WCoP in Pnma, #62 (uniaxial [010] strain of -1%) was studied in r2SCAN meta-GGA, where its volume per atom equals 12 Å^3/atom.

ordered Sc0.75In0.25N in C2/c, #15 was studied in SevenNet-l3i5 (machine-learned potential), where its configurational energy (Pmmm ordering taken as zero) equals -6.663 meV atom⁻¹.

TiSc3O6 in P-62m, #189 was studied in SevenNet-l3i5 (machine-learned potential), where its isotropic shear modulus μ (Hill approximation) equals 34.88 GPa, its E_Hill equals 94.63 GPa, its c11 equals 132.7 GPa, its c12 equals 78.22 GPa, its c13 equals 83.31 GPa and its c33 equals 292.9 GPa.

Within GW (G0W0 from PBE), Mg4Se3S in Pm-3m (+2.4% shear strain between [001] and [110]) is found to have a calculated bandgap energy of 2.9 eV.

Within MACE-MPA-0 (machine-learned potential), MgHgZnO3 in P3m1 (remark: without LO-TO splitting) is found to have a top zone-centre optical mode of 554 1/cm.

ordered W0.5Mo0.5N in P3m1, #156 (P3m1 ordering, 12% unlike pairs) was studied in r2SCAN meta-GGA, where its D(E) averaged from about 0.4 eV below to about 0.4 eV above EF equals 0.369 states/eV per atom and its total energy minus that of the P3m1 configuration in which 6% of pairs are unlike equals 21.23 meV atom⁻¹.

Within AM05, α-ZrSi in Pnma (-1.6% biaxial strain in the (001) plane) is found to have a D(E) averaged from about 0.2 eV below to about 0.2 eV above EF of 0.265 states/eV per atom.

Within DFT (PBEsol), W4Ta4SiCN4 in C222, #21 is found to have a formation energy of -0.2 eV/atom.

Within SevenNet-0 (machine-learned potential), CuPt-ordered In0.5Ga0.5Sb in R3m, #160 is found to have a volume per atom of 33 Å^3/atom.

hcp tantalum was studied in r2SCAN meta-GGA, where its volume per atom equals 19 Å^3/atom. In experiments on Ta (P-421m), the volume is 18.44 Å³/atom (295 K, diffraction).

Within DFT (PBEsol), WTiO5 in Pmc21, #26 is found to have an a of 3.448 angstrom, a lattice parameter b of 5.476 angstrom, a unit-cell edge length c of 11.84 angstrom, a calculated density of 4.631 g/cm3 and an average nearest-neighbor distance of 1.810 angstrom.

Within PBE+U, Gd3MnGaS7 in P63 is found to have a formation energy of -1.8 eV/atom.

Within PBE+D3(BJ), In3SbS2Se4 in Cm, #8 is found to have a shortest In–X distance (X in the first shell) of 2.526 angstrom and a maximum first-shell bond length around indium of 2.920 angstrom.

HfTiCO in R3m, #160 (cell parameters taken from TiHfCN) was studied in TPSS, where its D(E) averaged from about 0.2 eV below to about 0.2 eV above EF equals 0.337 states/eV per atom and its mean Fermi speed equals 5.676 10⁵ m/s.

low quartz (silica) was studied in DFT (PBE) (remark: without LO-TO splitting), where its top zone-centre optical mode equals 1137 1/cm. Measurements on it find a highest zone-centre phonon of 1157 cm⁻¹ (1.5 K, infrared reflectivity fit).

Cu3Ag3Sb2 in Pmm2, #25 was studied in PBE+SOC, where its calculated bandgap energy equals 0.0 eV.